DFT results

Q: What does r²SCAN, harmonic give for cubic calcium peroxide [Pa-3, no. 205]?
A: The r2SCAN wavenumber of the lowest Γ-point optical phonon (negative when imaginary) is 121 1/cm, the r2SCAN frequency of the highest-lying Γ phonon before the LO-TO correction is 893 1/cm, the lowest r2SCAN phonon frequency at zone-boundary points q = G/2 (negative if imaginary) is -61 1/cm, the most negative vibrational frequency with the r2SCAN meta-GGA (0 if all frequencies are real) is -61 1/cm and the r²SCAN maximum phonon frequency ω_max is 893 1/cm.

Q: What does r²SCAN+rVV10 give for K2NiF4-type Rb2MgF4 [I4/mmm]?
A: The mass per unit volume is 4.06 g/cm3, the energy relative to the most stable decomposition products is -8 meV per atom and the cohesive energy is 4.42 eV/atom.

Task: estimate the r²SCAN+rVV10 result for BeHCl [P21/c].
Answer: atomic volume 14.5 Å³/atom

Task: estimate the DFT-r2SCAN result for orthorhombic TaHfAs [Pnma, no. 62].
Answer: net magnetization 0.00 μB/atom

Task: estimate the DFT-PBE result for C15 Fe2Lu [Fd-3m, no. 227].
Answer: net magnetization 1.01 μB/atom
When it is measured, the saturation moment per atom is 0.99 μB (4.2 K, saturation magnetization).

Task: estimate the DFT-PBE result for monoclinic CrPtNa4Se4 [P21, no. 4].
Answer: mass per unit volume 4.62 g/cm3, energy relative to the most stable decomposition products 84 meV per atom and cohesive energy 3.22 eV/atom

Task: estimate the DFT-r2SCAN result for tetragonal Bi2Cd2Rb [I4/mmm, no. 139].
Answer: net magnetization 0.00 μB/atom

Task: estimate the DFT-PBE result for tetragonal GaTi2 [I4/mcm, no. 140].
Answer: E_form -0.31 eV/atom
When GaTi2 (P63/mmc) is measured, the formation enthalpy is -117 kJ/mol (give or take 0.015, by high-temperature direct synthesis calorimetry).

Q: What does DFT-r2SCAN give for tetragonal Be2NiLuSi [I4mm, no. 107]?
A: The theoretical VBM–CBM gap is 0.00 eV.

Q: What does DFT-PBE give for orthorhombic Ga2Ni3Tb3 [Cmcm, no. 63]?
A: The G is 20.4 GPa and the elastic modulus (E) is 57 GPa.

Task: estimate the DFT-r2SCAN result for monoclinic sodium triborate [P21, no. 4].
Answer: E_form -2.52 eV/atom
When Na2B6O10 (phase not stated) is measured, the formation enthalpy is -1101.4 kcal/mol (298 K).

Task: estimate the DFT-r2SCAN result for orthorhombic Al4Ga2ZnTi3 [Cmmm, no. 65].
Answer: E_form -0.45 eV/atom